Within r2SCAN, Fe3Ni in Fm-3m is found to have a largest local moment of 3.05 μB, a net magnetization of 2.36 T, a magnitude of the spin polarisation of the Fermi-level density of states of 60 % and an energy by which FM order is favored over the best competing order of 200 meV per magnetic atom.

ZnInGaTe4 in I-4, tetragonal was studied in r2SCANh, where its static k value equals 11.1.

LaMg4Zn2 in Pnnm, orthorhombic was studied in r2SCAN, for the best-conducting or the mean polarisation, where its lowest plasmon energy (best-conducting or mean polarization) equals 11.39 eV.

Pb2TeS in R-3m was studied in AMSET without the carriers' screening of phonons (r2SCAN's bands fitted to HSE06's, with spin-orbit coupling), where its fraction of hole scattering due to polar phonons in the pure crystal at 600 K equals 98 %, its AMSET peak σS² along the most favorable axis divided by σS² along the least favorable axis at equal p-type doping and 600 K equals 1.2, its (S²σ)_max for hole doping along the highest-PF axis (AMSET, T = 600 K) equals 21.4 μW/(cm K²), its electrical conductivity σ computed with AMSET for 10¹⁹ cm⁻³ hole doping at 600 K equals 172 S/cm and its hole mobility at p = 10¹⁹ cm⁻³ and 600 K (AMSET) equals 107 cm²/(V s).

Within r2SCAN, Pu2Sn in P63/mmc is found to have a ΔE_f of -0.59 eV atom⁻¹.

Ta2NbB4 in Immm was studied in r2SCAN, where its ΔE_f equals -0.84 eV atom⁻¹.

Sr3MgZn3 in Imm2, orthorhombic (spin-orbit: if heavy) was studied in r2SCAN, where its electrical resistivity of a square nanowire 8 nm wide at room temperature (r2SCAN, with any SOC correction) equals 40.2 μΩ cm.

CaNiAs2O7 in P21/c, monoclinic was studied in HSE06, where its mean free path above which phonons carry half of the heat at room temperature (Boltzmann transport, HSE06) equals 16.3 nm and its Γ_4ph/Γ_total of heat-carrying modes (300 K, BTE, HSE06) equals 13.0 %.

In4Bi3As in P-43m, cubic was studied in r2SCAN+rVV10, where its elastic shear modulus equals 18 GPa and its modulus of elasticity equals 46 GPa.

Within r2SCAN, Cu2CdIn2Se5 in Cm, monoclinic is found to have a ΔE_f of -0.59 eV atom⁻¹.

In the lab, GeS2 (I-42d) shows a volume of 22.88 Å³/atom (diffraction). germanium(IV) sulfide in Pa-3, cubic was studied in r2SCAN+rVV10, where its mean atomic volume equals 17.7 Å3/atom.

Within isotropic Eliashberg theory in r2SCAN, SmNi2Ge2 in I4/mmm (spin-orbit: if heavy) is found to have a T_c from the isotropic Eliashberg equations using r2SCAN with any SOC correction applied of 0.7 K.

Within r2SCAN+D4, zirconium monobromide in R-3m, rhombohedral is found to have a ΔE_f of -1.18 eV atom⁻¹.

The (100) surface of Cu3VSe4 in P-43m was studied in r2SCAN+rVV10 (remark: may be polar), where its E_surf equals 0.76 J m-2.

LiGeTe2 in P-1, triclinic was studied in TASK, where its calculated difference between the minimum direct gap and the fundamental gap with the TASK functional equals 0.16 eV.

Within HSE06, Al7BN8 in Cm, monoclinic is found to have a calculated E_gap of 5.08 eV.